First-principles data

Task: estimate the r2SCAN+rVV10 result for ZnBiSb (C2/m).
Answer: atomic volume 29.5 Å³/atom

Task: estimate the r2SCAN meta-GGA result for MnZr2N3 (manganese zirconium nitride) (Immm).
Answer: atomic volume 11.1 Å³/atom

Task: estimate the HSEsol result for Ag4MgZn7In4Te16 (I-4).
Answer: atomic volume 30.6 Å³/atom

Q: What does r2SCAN+rVV10 give for Y5TeSe4 (R-3m)?
A: The atomic volume is 24.6 Å³/atom.

Task: estimate the r2SCAN meta-GGA result for intermetallic ZrMnFe (Cmcm).
Answer: atomic volume 15.3 Å³/atom

Q: What does DFT (PBEsol) give for HfCuSi2 (P4/nmm)?
A: The atomic volume is 14.8 Å³/atom.

Q: What does r2SCAN0 give for Sr8BiZr7O24 (strontium bismuth zirconium oxide) (P-1)?
A: The atomic volume is 13.9 Å³/atom.

In the lab, Ca3SbN (Pm-3m) shows a volume of 22.87 Å³/atom (diffraction).
Task: estimate the r2SCAN meta-GGA result for Ca3SbN (Pm-3m).
Answer: atomic volume 22.8 Å³/atom